Calculated properties

LAK gives Ti2NbN3 in Immm (-1% biaxial strain in the (010) plane) a N(E) within ~0.2 eV of E_F of 0.411 states/eV per atom.
DFT (LDA) gives Nb3VSe10 in Pm (+2% biaxial strain in the (001) plane) a N(E) within ~0.4 eV of E_F of 0.296 states/eV per atom.
PET-OMat-S (machine-learned potential) predicts that trigonal Nb10Sn7 in P-31m has a G_Hill of 60.63 GPa, a Young's modulus E in the Hill approximation of 159.5 GPa, an elastic stiffness constant C11 of 233.1 GPa, an elastic stiffness constant C12 of 98.09 GPa, an elastic stiffness constant C13 of 97.22 GPa and an elastic stiffness constant C33 of 247.3 GPa.
DFT-PBEsol gives ZnIrF6 in R-3 a frequency of the lowest Γ-point optical mode (negative values denote imaginary frequencies) of 124.9 cm-1.
SCAN+rVV10 gives rhombohedral WMoSi3C5 in R3m a N(E) within ~0.2 eV of E_F of 0.313 states/eV per atom.
vdW-DF-cx gives rhombohedral Fe3RhSi4 in R3 (remark: doubtful: it includes the strain energy of another functional's geometry) a formation enthalpy of -0.58 eV/atom.
DFT-HSE06 gives LiGaO2 in R-3m (remark: doubtful) a direction-averaged hole mass m_h (harmonic mean) of 1.319 m0.
B1WC predicts that Cs2NaMnH6 in P-3m1 (-3% biaxial strain in the (0001) plane) (remark: doubtful) has a calculated band gap of 2.36 eV.
MACE-MPA-0 (machine-learned potential) predicts that tetragonal CsNa2SbSe4 in I-42m has an incompressibility of 16 GPa.
MVS predicts that YSe2 in C2/m (on the lattice of ScSe2) has a N(E) within ~0.2 eV of E_F of 0.060 states/eV per atom.
DFT-HSE06 gives orthorhombic ordered PbS0.25Se0.25Te0.5 in Imma a calculated E_g (direct) of 0.986 eV.
DFT-r2SCAN predicts that Pb2SnTiO6 in R3m has a direction-averaged hole mass m_h (harmonic mean) of 0.771 m0 and a structural energy difference relative to the Fm-3m form of -10.06 meV/atom.
PET-OMat-S (machine-learned potential) gives FeCo2PdN in P4/mmm (remark: without LO-TO splitting) a highest optical phonon frequency at Γ of 566 cm-1.
DFT-PBEsol predicts that trigonal Ti5NbAl2C4 in P3m1 has a calculated band gap of 0.00 eV.
DFT-r2SCAN gives tetragonal LiLuO2 in I4_1/amd (+1.5% biaxial strain parallel to (110), zero out-of-plane strain) a calculated band gap of 4.56 eV.
PET-OMat-S (machine-learned potential) predicts that Ag2Al2S2TeSe in P1 (P1 order with 58% unlike pairs) has a cell volume per atom of 24.9 A^3/atom.
DFT-HSE06 gives NaLi2AcP2 in P-3m1 a calculated E_g (direct) of 1.867 eV and a direction-averaged hole mass m_h (harmonic mean) of 0.436 m0.
GLLB-SC predicts that monoclinic ScInGaAlAs4 in Pm (at p = 2 GPa) has an electron effective mass of 0.12 m0.
rVV10 predicts that C18H12F4 in P-1 (-1% uniaxial strain along [010]) has a cell volume per atom of 9.9 A^3/atom. In the lab, unstrained C18H12F4 (P-1) shows a volume of 10.41 Å³/atom (183 K, diffraction).
PET-MAD-S 1.6 (machine-learned potential) gives rhombohedral YScN2 in R-3m a cell volume per atom of 13.0 A^3/atom.
DFT-HSE06 predicts that trigonal PbHg3SSe3 in P3m1 (biaxially strained by -3% in the (0001) plane) has a calculated band gap of 0.67 eV.
DFT-r2SCAN predicts that monoclinic Hg3BiI3 in Pm has a crystal density of 6.913 g/cc, a mean NN distance of 2.853 Å, a cell parameter a of 7.535 Å, a cell length b of 5.119 Å, a lattice constant c of 7.596 Å and a conventional unit cell angle β of 102.4 deg.
SevenNet-l3i5 (machine-learned potential) predicts that W3GeSi5 in I4mm has a formation enthalpy of -0.28 eV/atom.
PET-MAD-S 1.6 (machine-learned potential) predicts that rhombohedral In2Se3 in R-3m (at p = 2 GPa) has a cell volume per atom of 24.0 A^3/atom. Experiment gives In2Se3 (R-3m) at ambient pressure a volume of 27.85 Å³/atom (diffraction).
DFT-HSE06 gives tetragonal Ba2Al2O5 in P4/mmm (at p = 10 GPa) (remark: doubtful) a direction-averaged hole mass m_h (harmonic mean) of 0.966 m0.
DFT-PBEsol predicts that a sheet of InSe (uniaxial strain of +1.6% parallel to the shortest primitive vector) has a calculated band gap of 1.54 eV.
DFT-r2SCAN gives HfZr3Mo2Si4 in Cm a crystal density of 7.396 g/cc, a mean NN distance of 2.556 Å, a cell parameter a of 13.40 Å, a cell length b of 7.567 Å, a lattice constant c of 9.475 Å and a conventional unit cell angle β of 135.0 deg.
DFT (LDA) predicts that tetragonal Ni2MnGa in I4/mmm has a cell volume per atom of 11.2 A^3/atom.
DFT-PBEsol gives monoclinic Fe2Ir in C2/m a cell parameter a of 8.957 Å, a cell length b of 2.791 Å, a lattice constant c of 6.226 Å, a crystal density of 13.87 g/cc, a mean NN distance of 2.458 Å and a conventional unit cell angle β of 110.7 deg.
DFT-r2SCAN gives tetragonal La2HfScGa4 in P4/mmm a formation enthalpy of -0.56 eV/atom.
PBEsol+D3 predicts that trigonal SrGaSiH in P3m1 (biaxially strained by -1.2% in the (10-10) plane) has an E(ε) − E(0) of 1.894 meV/atom and a mean in-plane stress σ_∥ (positive = tensile) of -1.456 GPa.
BLYP gives Zr3Co2Cu3 in P-62m a N(E) within ~0.2 eV of E_F of 0.926 states/eV per atom.